formula	symmetry	system	method	remark	result	observed
chalcostibite copper antimony disulfide	-	-	HSE06	-	calculated Eg^dir 1.66 eV; calculated electronic band gap Eg with SOC included 1.60 eV	smallest direct gap 1.6 eV (300 K, optical absorption), band gap 1.5 eV (approximate)
MgHg4Te5	No. 82	-	HSE06	-	calculated Eg^dir 0.57 eV; calculated electronic band gap Eg with SOC included 0.27 eV	-
Li3FeAl2O6	No. 12	-	HSE06	-	calculated Eg^dir 3.83 eV	-
Sr2GeTe2Se2	P21/m	-	HSE06	-	calculated Eg^dir 1.26 eV	-
GdTiO3	No. 62	-	r²SCAN+rVV10	-	calculated Eg^dir 0.17 eV	-
Na2PO3	C2/m	-	HSE06	-	calculated Eg^dir 6.69 eV	-
Ba(ClO3)2·H2O	No. 15	-	HSE06	-	calculated Eg^dir 7.09 eV	-
Sr3MnTiO7	No. 63	-	r²SCAN+U	-	calculated Eg^dir 1.99 eV; calculated electronic band gap Eg with SOC included 1.99 eV	-
ZnMoO4	P-1	-	HSE06	-	calculated Eg^dir 5.17 eV	optical gap 3.96 eV (roughly, as the cut-off of a 2 mm thickness, at an unstated temperature, by optical transmission, on a single crystal)
Ga3AlN4	Cm	-	r²SCANh	-	calculated Eg^dir 3.68 eV; calculated electronic band gap Eg with SOC included 3.68 eV; calculated density 5.49 g/cm3; E_compound − E_competing phases 4 meV/atom	Ga3AlN4 (alloy, P63mc): band gap 3.95 eV (film, 106 nm, 300 K, spectroscopic ellipsometry)
PbSn4Te5	I4/mmm	-	HSE06	-	calculated Eg^dir 0.37 eV; calculated electronic band gap Eg with SOC included 0.00 eV	-
Pr2Pd2O7	Fd-3m	-	HSE06	4f levels left out	calculated Eg^dir 2.62 eV; calculated electronic band gap Eg with SOC included 2.12 eV	-
MgHgTe2	No. 122	-	HSE06	-	calculated Eg^dir 1.57 eV; calculated electronic band gap Eg with SOC included 1.28 eV	-
stannite-type silver zinc tin sulfide	-	-	r²SCAN+rVV10	-	calculated Eg^dir 0.65 eV	-
CsSbSe2	P21/c	-	HSE06	-	calculated Eg^dir 2.19 eV	-
LiBa2ReN4	No. 11	-	HSE06	-	calculated Eg^dir 2.83 eV; calculated electronic band gap Eg with SOC included 2.83 eV	-
thallium metavanadate (TlVO3)	No. 57	-	HSE06	-	calculated Eg^dir 4.44 eV; calculated density 5.73 g/cm3; E_compound − E_competing phases -6 meV/atom	density 6.09 g/cm³ (290 K)
NaCdSbS3	No. 15	-	HSE06	-	calculated Eg^dir 2.34 eV; calculated electronic band gap Eg with SOC included 2.19 eV	-
Co3O2F4	P21/c	-	HSE06	-	calculated Eg^dir 2.28 eV	-
barium trimolybdate (BaMo3O10)	No. 14	-	HSE06	-	calculated Eg^dir 3.91 eV; calculated density 4.88 g/cm3; E_compound − E_competing phases 18 meV/atom	-
Li2Ta4O11	No. 167	-	HSE06	-	calculated Eg^dir 5.20 eV	-
K2SeO3	No. 147	-	HSE06	-	calculated Eg^dir 5.99 eV; calculated electronic band gap Eg with SOC included 5.73 eV	-
cubic Y2O3	Ia-3	no spin	r2SCAN	-	calculated Eg^dir 4.69 eV	Y2O3 (Ia-3): band gap 5.8 eV
silver titanate (Ag2TiO3)	No. 15	-	r2SCAN	-	calculated Eg^dir 1.72 eV	-
lithium diphosphate (Li4P2O7)	No. 2	-	HSE06	-	calculated Eg^dir 7.71 eV	-
NaBiO2	C2/c	-	HSE06	-	calculated Eg^dir 2.19 eV; calculated electronic band gap Eg with SOC included 2.21 eV; calculated density 6.92 g/cm3; E_compound − E_competing phases -5 meV/atom	-
CaGe(BO3)2	No. 148	-	r2SCAN	-	calculated Eg^dir 5.74 eV	-
ilmenite sodium niobium oxide	-	-	LDA	-	calculated Eg^dir 4.17 eV	NaNbO3 (Pbcm): smallest direct gap 4.45 eV (295 K, spectroscopic ellipsometry)
Zn3MnS4	No. 156	-	HSE06	-	calculated Eg^dir 3.44 eV	-
lithium manganese arsenate (LiMnAsO4)	No. 62	-	r²SCAN+U	-	calculated Eg^dir 2.83 eV	-
dysprosium arsenate (DyAsO4)	No. 141	-	HSE06	4f levels left out	calculated Eg^dir 6.08 eV	-
SrWN3	No. 14	-	HSE06	-	calculated Eg^dir 2.17 eV; calculated electronic band gap Eg with SOC included 2.17 eV	-